Computed values

Experimentally, KBH4 (P42/nmc) has a volume of 12.01 Å³/atom (diffraction).
Task: estimate the vdW-DF-cx result for tetragonal potassium tetrahydridoborate.
Answer: volume 12.1 A^3/atom

In the lab, LiYF4 (I41/a) shows a = 5.16 Å (single crystal).
Task: estimate the vdW-DF2 result for tetragonal lithium yttrium fluoride.
Answer: a 5.250 Å and c lattice constant 10.959 Å

Task: estimate the rev-vdW-DF2 result for Pb3(B3O7)(NO3) (Pnma).
Answer: enthalpy of formation -1.71 eV atom⁻¹

Task: estimate the PBE result for neodymium ditelluride (P4/nmm).
Answer: enthalpy of formation -1.26 eV atom⁻¹